Computed values

Q: What does GFN1-xTB (tight binding) give for a V_S^0 center (site 1 of 4) in ordered W0.75Mo0.25S2 (space group P-6m2, #187) (calculated in a cell of 48 atoms)?
A: The calculated widest gap near the Fermi level is 0.224 eV and the calculated gap between filled and empty levels is 0.224 eV.
In experiments on W0.75Mo0.25S2 (alloy, P63/mmc), the band gap is 2.27 eV (1 layer, 300 K, scanning tunnelling spectroscopy).

Task: estimate the GGA-PBEsol result for an ultrathin sheet of ordered PbSnI3.5Br0.5.
Answer: energy of mixing from PbSnBr4 and PbSnI4 as such sheets 1.458 meV/atom

Task: estimate the GGA-PBEsol result for a V_Cu^0 center in ThCu2Si2 (space group I4/mmm, #139) (calculated in a cell of 25 atoms).
Answer: density of states within about 0.4 eV of the Fermi level 0.308 states/eV per atom

Q: What does r²SCAN give for ordered Sn0.25Ge0.75 (space group Cc, #9)?
A: The density is 5.921 g/cm³, the mean distance to the nearest neighbour is 2.512 Å, the lattice constant a is 10.05 Å, the lattice constant b is 7.240 Å, the lattice constant c is 7.197 Å and the β of the conventional cell is 133.9 °.